Neutral interstitial In in L12 InAg₃ (32-atom cell, In-rich) was studied in SevenNet-l3i5 (machine-learned potential), where its formation energy equals 1.6 eV.
The (111) surface of Sn (Fm-3m) (8.4 Å film) was studied in PBE, where its electronic DOS in a window of about ±0.2 eV centered on the Fermi energy equals 0.597 states/eV per atom.
Within PBEsol, a (1 1 0)-oriented surface of Si-III (9.4 Å film, hydrogen-capped) is found to have a VBM depth below vacuum of 4.5 eV.
Within MACE-MPA-0 (machine-learned potential), a neutral W-on-Ta antisite in WTaN₂ (Imm2) (32-atom cell, from the pure elements) is found to have a formation energy of 1.8 eV.
MoCoSi (Pnma) was studied in MACE-MPA-0 (machine-learned potential), where its Voigt–Reuss–Hill shear modulus equals 116.1 GPa and its Young's modulus (Voigt–Reuss–Hill average) equals 304.6 GPa.
A neutral Ni vacancy defect (site 1 of 2) in Al₅Ni₃ (C2/m) (32-atom cell) was studied in PBEsol, where its electronic DOS in a window of about ±0.4 eV centered on the Fermi energy equals 0.422 states/eV per atom.
SbTaS₂Se₂ (P6̄m2) was studied in PBE+D3(BJ), where its electronic DOS in a window of about ±0.4 eV centered on the Fermi energy equals 0.548 states/eV per atom, its Voigt–Reuss–Hill shear modulus equals 18.79 GPa, its Young's modulus (Voigt–Reuss–Hill average) equals 49.38 GPa, its C11 equals 131.6 GPa, its C12 equals 43.61 GPa and its C13 equals 14.88 GPa.
Ag₃Tl (Fm3̄m) was studied in PBEsol, where its average volume per atom equals 19 Å³/atom.
A (0 0 1)-oriented surface of TiHfN₂ (Pmmn) (6.2 Å film) was studied in SevenNet-0 (machine-learned potential), where its γ_surf equals 2.5 J m-2.
AlIn₂P₂As (P3m1) was studied in LDA (remark: doubtful: it includes the strain energy of another functional's geometry), where its E_f equals -0.3 eV atom⁻¹.
A thin film exposing the (110) face of ZnZrHf (about 9 Å thick, with Cd for the outermost Zn) was studied in PBEsol, where its nearest-neighbor distance averaged over all atoms equals 2.818 Å, its separation of the outermost nuclei along the surface normal equals 8.290 Å and its nearest-neighbor distance between a substituted site and the rest of the film equals 2.891 Å.
A neutral S vacancy defect (site 4 of 4) in MoW₃S₄Te₄ (Pm) (24-atom cell) was studied in r2SCAN+rVV10, where its electronic DOS in a window of about ±0.4 eV centered on the Fermi energy equals 0.306 states/eV per atom.
A (0 0 1)-oriented surface of strontianite (SrCO₃) (Pnma) (12.7 Å film) was studied in r²SCAN, where its VBM depth below vacuum equals 4.8 eV.
Within WC, rock salt PbSe (Fm3̄m) is found to have a K_0 of 53 GPa. Experimentally, it has a bulk modulus of 54 GPa (cubic, from single-crystal elastic constants).
Within PBE, the (110) surface of MnZn (Pm-3m) (12.7 Å film) (remark: not the ground state) is found to have a computed bandgap energy of 0.0 eV.
Within rev-vdW-DF2, SnGeSeTe (Pm) is found to have a computed bandgap energy of 0.3 eV.
A neutral C vacancy (next to 1 Ga and 3 V) in GaVC2 (R3m) (28-atom cell) was studied in PBEsol (remark: doubtful: the moment doesn't fit the electron count, so bands are partly filled on this k-mesh), where its total spin moment m_s of the cell equals 1.848 μB and its highest spin magnetic moment among all atomic sites equals 0.417 μB.
The (010) surface of NiAl3 (C2/m) (5.6 Å film) was studied in PBEsol, where its nearest-neighbor distance averaged over all atoms equals 2.520 Å, its z_max − z_min of the slab's atomic positions equals 4.399 Å and its closest atom–atom distance equals 2.417 Å.
Within r²SCAN, a neutral O vacancy defect in FeAgC₂O₆ (R3̄) (30-atom cell) (remark: not the ground state) is found to have a computed largest gap near E_F of 1.053 eV and a computed E_gap (HOMO-LUMO) of 0.000 eV.
Within PBE, a (112̄0)-oriented surface of AlInPAs (R3m) (6.2 Å film) is found to have a computed bandgap energy of 0.5 eV.
Within PBE+D3(BJ), Ga₃Al₅Te₃Se₃S₂ (Pm) is found to have a harmonic mean of the directional hole effective masses of 0.305 mₑ and an enthalpy of mixing ΔH_mix from the Pm end members Ga₈Te₃Se₃S₂ and Al₈Te₃Se₃S₂ of -15.79 meV per atom.
Within LDA, a nanosheet of Ge₂SSe (Pmc2₁) (1 layer) is found to have a computed bandgap energy of 1.2 eV. In the lab, bulk Ge2SSe (alloy, Pnma) shows a band gap of 1.28 eV (optical absorption).
Within HSE06, a thin film exposing the (101̄0) face of CdSe (about 11 Å thick, with S for the outermost Se) is found to have a VBM depth below vacuum of 6.4 eV.
Within GFN1-xTB (tight binding), an As dopant on a Se site in MoNbS₃Se (P3m1) (1 in 4) (remark: doubtful: it relaxed to a cell whose proportions differ from the given one's by over 8%) is found to have an electronic DOS in a window of about ±0.4 eV centered on the Fermi energy of 0.598 states/eV per atom.
A (101̄0)-oriented surface of 2H-ZnS (16.2 Å film) was studied in HSE06, where its VBM depth below vacuum equals 6.6 eV. In the lab, ZnS (phase not stated) shows an ionisation energy of 7.5 eV (photothreshold).
The (110) surface of PtAgCu2 (Pmm2) (8.8 Å film) was studied in r²SCAN, where its γ_surf equals 1.3 J m-2.
Within PBE+D3(BJ), a Sb dopant on a Te site in MoW₃Se₆Te₂ (Pmm2) (1 in 4) is found to have an a of 3.313 Å, a cell length b of 13.16 Å, a unit-cell parameter c of 5.750 Å, an average distance from the dopant site to its 3 nearest neighbors of 2.772 Å and a volume change per atom of -0.553 %.
The (010) surface of PtNiSi2 (Pmc21) (17.3 Å film) was studied in r2SCAN+SOC, where its vacuum work function equals 4.7 eV.
A (0 0 1)-oriented surface of Pt (Fm3̄m) (6.0 Å film) was studied in PBE+rVV10L, where its electronic DOS in a window of about ±0.2 eV centered on the Fermi energy equals 1.907 states/eV per atom.
Within r²SCAN, a neutral Te-on-Se antisite in a sheet of Ga4TeSeS2 (32-atom cell) is found to have a separation of the outermost nuclei along the surface normal of 4.864 Å, an average outward displacement of the defect's nearest neighbors of 0.051 Å and a maximum displacement of a host atom from its unrelaxed position of 0.071 Å.
Zn₃MgO₄ (Pm) was studied in AM05, where its computed largest gap near E_F equals 1.348 eV and its computed E_gap (HOMO-LUMO) equals 1.348 eV. When Mg0.25Zn0.75O (alloy, wurtzite, P63mc) is measured, the band gap is 3.8 eV (film, 300 K, optical absorption).
Within PBE, a Ge dopant on a Sb site in Ga₃AlSb₄ (P4̄3m) (25% Ge) (remark: doubtful) is found to have a total spin moment m_s of the cell of 0.319 μB and a highest spin magnetic moment among all atomic sites of 0.027 μB.